{"formula": "FeOPdTe", "sg": "P4/nmm, #129", "xc": "mBEEF", "remark": "doubtful: it relaxed to a cell whose proportions differ from the given one's by over 8%", "net magnetic moment μ [μB/atom]": 1.07}
{"formula": "M'-GdO4Ta", "case": "(001)-plane biaxial strain: +1%", "xc": "DFT-HSE06", "net magnetic moment μ [μB/atom]": 1.17, "experiment": "unstrained GdO4Ta (C2/c): saturation moment per atom 1.147 μB (powder, saturating magnetisation at 2 K and 9 T)"}